| compound | space group | system | method | remark | result | experiment |
|---|---|---|---|---|---|---|
| Fe3NiSb4 (iron nickel antimonide) | P2/m, no. 10 | - | SevenNet-l3i5 (machine-learned potential) | - | bulk modulus B 116 GPa | - |
| zinc-blende AlAs | F-43m | -1% biaxial strain in the (001) plane | r2SCAN | without LO-TO splitting | maximum zone-center phonon frequency (no LO-TO splitting) 365 cm^-1 | unstrained AlAs (zinc blende, F-43m): highest zone-centre phonon 363 cm⁻¹ (Raman) |
| RbMgCrF7 (rubidium magnesium chromium fluoride) | Cmcm, no. 63 | - | PBE+U | - | E_f -3.1 eV atom⁻¹ | - |
| β-Ti | - | - | LDA (VWN) | - | DOS within ~0.2 eV of EF 2.012 states/eV per atom; mean carrier speed at the Fermi energy 3.313 10⁵ m/s | - |
| δ2-MoN | - | +1.6% isotropic strain within the (11-20) plane | PBE | - | DOS within ~0.2 eV of EF 0.493 states/eV per atom; mean carrier speed at the Fermi energy 6.694 10⁵ m/s | - |
| CN5V6 | P2/m, no. 10 | +2% isotropic strain within the (001) plane | PET-MAD-S 1.6 (machine-learned potential) | - | V/N 9 Å³/atom | - |
| RbCuVN2 | P-4m2 | - | vdW-DF-cx | - | DOS within ~0.2 eV of EF 0.373 states/eV per atom; near-EF spin polarization 62.79 %; maximum site-projected spin moment 0.955 Bohr magnetons | - |
| CdZnTe2 | R3m | - | PBEsol | - | unit-cell edge length a 4.433 Å; c-axis length 21.87 Å; volumetric mass density 5.796 g/cm3; average distance from each atom to its closest neighbor 2.677 Å | - |
| AuAg2Cu2In7 | P2 | at 2 GPa | r2SCAN | - | unit-cell edge length a 5.310 Å; unit-cell edge length b 9.529 Å; c-axis length 5.395 Å; volumetric mass density 9.291 g/cm3; average distance from each atom to its closest neighbor 2.775 Å; minimum first-shell distance around Au 2.806 Å | - |
| 2H-SSeW | - | -2% isotropic strain within the (0001) plane | PBE+D3(BJ) | - | V/N 18 Å³/atom | - |
| Mo3Ru3P2 | Pm | at 4 GPa | LDA | - | DOS within ~0.2 eV of EF 0.773 states/eV per atom | - |
| GePd4Si | P-6m2, no. 187 | under 2.5 GPa pressure | PBEsol | - | DOS within ~0.2 eV of EF 0.460 states/eV per atom | - |